First-principles data

Q: What does PBEsol give for orthorhombic Si3C in Imm2, no. 44 (-4.5% biaxial strain in the (001) plane)?
A: The average volume per atom is 13.9 Å³ per atom.

Q: What does r2SCAN give for rhombohedral Ta2W4Ru in R-3m, no. 166?
A: The average volume per atom is 16.1 Å³ per atom.

Task: estimate the r²SCAN+D4 result for hexagonal AgLaO2 in P63/mmc, no. 194.
Answer: average volume per atom 15.8 Å³ per atom

Task: estimate the r2SCAN result for Cu2CdSiSSe3 in Cm.
Answer: average volume per atom 21.5 Å³ per atom

Q: What does rMS-RPBEl give for tetragonal MgAg2SnSe4 in I-42m, no. 121 (+1% biaxial strain in the (100) plane)?
A: The average volume per atom is 28.2 Å³ per atom.

Q: What does MACE-MPA-0 (machine-learned potential) give for cubic LiScIrP in F-43m, no. 216?
A: The average volume per atom is 14.3 Å³ per atom.

Q: What does r2SCAN give for LuPdP in Amm2?
A: The average volume per atom is 18.0 Å³ per atom.

Task: estimate the MS0 result for tetragonal TaNbPt8 in P4/m, no. 83.
Answer: average volume per atom 15.1 Å³ per atom

Q: What does PBEsol give for full-Heusler TaFe2Al in Fm-3m, no. 225 (at 16 GPa)?
A: The average volume per atom is 11.8 Å³ per atom.

Task: estimate the r²SCAN0 result for tetragonal SrMo2O4 in I41/amd, no. 141.
Answer: average volume per atom 13.1 Å³ per atom

Task: estimate the r²SCAN-L result for tetragonal MgZr2Ti in P4/mmm, no. 123.
Answer: average volume per atom 21.4 Å³ per atom

Q: What does LDA give for tetragonal VMnGa in I4mm, no. 107?
A: The average volume per atom is 12.0 Å³ per atom.

Q: What does r2SCAN give for monoclinic Cs2HgGeS4 in C2, no. 5?
A: The average volume per atom is 31.4 Å³ per atom.

Q: What does LDA give for CdMg5S5Se in P3m1?
A: The average volume per atom is 23.2 Å³ per atom.

Task: estimate the r²SCAN+D3(BJ)-ATM result for trigonal silver fulminate (AgNCO) in R-3.
Answer: average volume per atom 16.2 Å³ per atom
When AgNCO (R-3) is measured, the volume is 16.27 Å³/atom (diffraction).

Task: estimate the PBEsol result for rhombohedral LiSc2NbO6 in R3, no. 146 (+4.5% biaxial strain in the (0001) plane).
Answer: average volume per atom 12.1 Å³ per atom